* monoclinic PdPt<sub>3</sub>Ni<sub>4</sub>Si<sub>8</sub> (Pm): PET-OMat-S (machine-learned potential) (remark: without LO-TO splitting) highest phonon wavenumber at q = 0 (without LO–TO splitting) 445 cm⁻¹
* tetragonal Pb<sub>2</sub>HfTiO<sub>6</sub> (P4mm), under biaxial strain of +0.75% in the (100) plane: DFT-PBE (remark: without LO-TO splitting) highest phonon wavenumber at q = 0 (without LO–TO splitting) 740 cm⁻¹
* orthorhombic GeZrO<sub>3</sub> (Amm2): DFT-PBE (remark: without LO-TO splitting) highest phonon wavenumber at q = 0 (without LO–TO splitting) 599 cm⁻¹
* trigonal In<sub>6</sub>PAs<sub>5</sub> (P3m1), under biaxial strain of -1.2% in the (0001) plane: DFT-PBEsol (remark: without LO-TO splitting) highest phonon wavenumber at q = 0 (without LO–TO splitting) 311 cm⁻¹
* niobium(IV) oxide, two-dimensional crystal, uniaxial Δa/a<sub>0</sub> = -0.8%, with a the shortest lattice vector: DFT-PBEsol (remark: without LO-TO splitting) highest phonon wavenumber at q = 0 (without LO–TO splitting) 699 cm⁻¹
* NaAlSi (P4/nmm), +1.5% uniaxial strain along [001]: vdW-DF-cx (remark: without LO-TO splitting) highest phonon wavenumber at q = 0 (without LO–TO splitting) 398 cm⁻¹
* monoclinic W<sub>3</sub>NbSi<sub>8</sub> (P2/m): PET-OMAD-S (machine-learned potential) (remark: without LO-TO splitting) highest phonon wavenumber at q = 0 (without LO–TO splitting) 401 cm⁻¹
* tetragonal ordered Sn<sub>0.5</sub>Ge<sub>0.5</sub>Te (P4/mmm): PET-OMat-S (machine-learned potential) (remark: without LO-TO splitting) highest phonon wavenumber at q = 0 (without LO–TO splitting) 88 cm⁻¹
* hexagonal Ru<sub>2</sub>PdNiSi<sub>2</sub> (P-6m2): MACE-MPA-0 (machine-learned potential) (remark: without LO-TO splitting) highest phonon wavenumber at q = 0 (without LO–TO splitting) 384 cm⁻¹
* hR3-calcium disilicide: PET-OMat-S (machine-learned potential) (remark: without LO-TO splitting) highest phonon wavenumber at q = 0 (without LO–TO splitting) 410 cm⁻¹ [experiment: CaSi2 (layered Zintl phase, R-3m): highest zone-centre phonon 415 cm⁻¹ (powder, Raman spectroscopy)]
* Fe2Co4InSi (R-3m): MACE-MPA-0 (machine-learned potential) (remark: without LO-TO splitting) highest phonon wavenumber at q = 0 (without LO–TO splitting) 364 cm⁻¹
* Ag5PS4Cl2 (Amm2), -1.6% biaxial strain in the (010) plane: DFT-PBE (remark: without LO-TO splitting) highest phonon wavenumber at q = 0 (without LO–TO splitting) 489 cm⁻¹
* GaAlP2 (P-4m2), +1.5% uniaxial strain along [001]: DFT-PBEsol (remark: without LO-TO splitting) highest phonon wavenumber at q = 0 (without LO–TO splitting) 428 cm⁻¹
* tetragonal germanium(IV) sulfide (I-42d), constrained to the SiS<sub>2</sub> lattice: DFT (LDA) (remark: without LO-TO splitting) highest phonon wavenumber at q = 0 (without LO–TO splitting) 419 cm⁻¹
* hexagonal TaRuC<sub>2</sub> (P-6): MACE-MPA-0 (machine-learned potential) (remark: without LO-TO splitting) highest phonon wavenumber at q = 0 (without LO–TO splitting) 518 cm⁻¹
* wurtzite aluminium arsenide (P6<sub>3</sub>mc), constrained to the GaAs lattice: GFN1-xTB (tight binding) (remark: without LO-TO splitting) highest phonon wavenumber at q = 0 (without LO–TO splitting) 294 cm⁻¹ [experiment: unstrained AlAs (zinc blende, F-43m): highest zone-centre phonon 363 cm⁻¹ (Raman)]
* ZnSiCl6, sheet: CHGNet 0.3.0 (machine-learned potential) (remark: without LO-TO splitting) highest phonon wavenumber at q = 0 (without LO–TO splitting) 431 cm⁻¹
* orthorhombic PdNiSn<sub>8</sub> (C222): DFT-PBE (remark: without LO-TO splitting) highest phonon wavenumber at q = 0 (without LO–TO splitting) 175 cm⁻¹
* antiperovskite Ca<sub>3</sub>SnO, +2.25% strain along the [001] axis, no transverse cell relaxation: DFT-PBE (remark: without LO-TO splitting) highest phonon wavenumber at q = 0 (without LO–TO splitting) 279 cm⁻¹
* rhombohedral Sc<sub>2</sub>InAlO<sub>6</sub> (R3): MACE-MPA-0 (machine-learned potential) (remark: without LO-TO splitting) highest phonon wavenumber at q = 0 (without LO–TO splitting) 634 cm⁻¹
* Mo4Ag (I4/mmm): SevenNet-l3i5 (machine-learned potential) (remark: without LO-TO splitting) highest phonon wavenumber at q = 0 (without LO–TO splitting) 207 cm⁻¹
* 4H-elemental silver (P6<sub>3</sub>/mmc), +1.5% axial strain in the [1-100] direction: MACE-MPA-0 (machine-learned potential) (remark: without LO-TO splitting) highest phonon wavenumber at q = 0 (without LO–TO splitting) 146 cm⁻¹
* tetragonal TaSbO<sub>5</sub> (I4mm): DFT-PBE (remark: without LO-TO splitting) highest phonon wavenumber at q = 0 (without LO–TO splitting) 982 cm⁻¹
* orthorhombic Pt<sub>3</sub>Hg<sub>3</sub>ZnSn (Pmm2): PET-OMat-S (machine-learned potential) (remark: without LO-TO splitting) highest phonon wavenumber at q = 0 (without LO–TO splitting) 183 cm⁻¹